Calculations on Co1 Mn2 O3 S3 [#8] with rVV10 yield a density of states within about 0.4 eV of the Fermi level of 0.501 states/eV per atom, a spin polarisation near the Fermi level of 65.27 %, a largest spin moment on one atom of 2.498 μB and an energy of mixing from Mn2CoO6 and Mn2CoS6 in the C2/m structure of 88.80 meV/atom. With mBEEF, we obtain for the Ni5 Pt1 (101) surface [#123] (12.5 Å film) a net magnetic moment of 0.7 μB per atom. Calculations on a neutral molybdenum vacancy (VMo) in Mo2 Se8 Ti1 W1 [#44] (24-atom cell, from the pure elements) with r2SCAN (remark: doubtful: it includes the strain energy of another functional's geometry) yield a formation energy of 5.0 eV. With PBEsol, we obtain for the (010) surface of Ca3Ag2Ge4 [C2/m] (8.7 Å film) a density of states within about 0.2 eV of the Fermi level of 0.484 states/eV per atom. Calculations on Mn1 Pd6 V2 [#12] with SevenNet-l3i5 (machine-learned potential) (remark: without LO-TO splitting) yield a highest zone-center phonon frequency of 223 cm⁻¹. Calculations on the Ag1 Al2 Mg1 Sr1 (010) surface [#44] (6.8 Å film) with PBEsol yield a surface energy of 0.9 J/m². Calculations on a (10-10)-oriented film of Ca1 La2 Te3 (about 12 Å thick ({211} on the underlying cubic axes), with Ce for the outermost La) with PBEsol yield a work function of 3.3 eV. With HSE06, we obtain for the Ni2 Pd1 (10-10) surface [#164] (6.7 Å film) (remark: doubtful: it includes the strain energy of another functional's geometry) a surface energy of 1.5 J/m². With rVV10, we obtain for a neutral Mo vacancy (6-fold site) in ZrMoN2 [P31m] (36-atom cell, from the pure elements) (remark: doubtful: it includes the strain energy of another functional's geometry) a formation energy of 3.3 eV. Calculations on neutral indium on the gallium site (InGa) in Cu1 Ga4 In1 O8 [#216] (28-atom cell) with PBEsol yield a density of states within about 0.4 eV of the Fermi level of 0.425 states/eV per atom, a spin polarisation near the Fermi level of -11.85 %, a net spin moment of the cell of 0.217 μB and a largest spin moment on one atom of 0.103 μB. Calculations on a neutral nitrogen vacancy (VN) in C4 Hg1 Mn1 N4 S4 [#1] (28-atom cell) with r2SCAN yield a mean outward shift of the defect site's first shell of neighbours of -1.064 Å and a largest shift of a host atom of 1.108 Å. As measured, Ru2 Sn1 U2 (P4/mbm) has a = 7.482 Å (X-ray diffraction). Calculations on Ru2 Sn1 U2 [#127] with r2SCAN yield a lattice constant a of 7.527 Å and a lattice constant c of 3.466 Å.